Simulation summary

Calculations on Ge3Te4 (space group C2/m, monoclinic) with r2SCAN+rVV10 yield a volume per atom of 28 Å^3/atom.
With r2SCAN, we obtain for Hf3NbC4 (space group Cmmm, orthorhombic) a volume per atom of 12 Å^3/atom.
With r2SCAN, we obtain for BaPd4Al8 (space group I4/mmm, tetragonal) a volume per atom of 17 Å^3/atom.
Calculations on Na2UTiSe4 (space group P2/m, monoclinic) with r2SCAN yield a volume per atom of 24 Å^3/atom.
With r2SCAN, we obtain for Ni2IrCu (space group Pmm2, orthorhombic) a volume per atom of 12 Å^3/atom.
With r2SCAN, we obtain for orthorhombic La(CO3)(OH) (space group P212121, orthorhombic) a volume per atom of 11 Å^3/atom.
With r2SCAN, we obtain for TaZn (space group P4/mmm) a volume per atom of 16 Å^3/atom.
With r2SCAN, we obtain for Th2Ta2O9 (space group C2221, orthorhombic) a volume per atom of 13 Å^3/atom. Measurements on it find a volume of 12.79 Å³/atom (diffraction).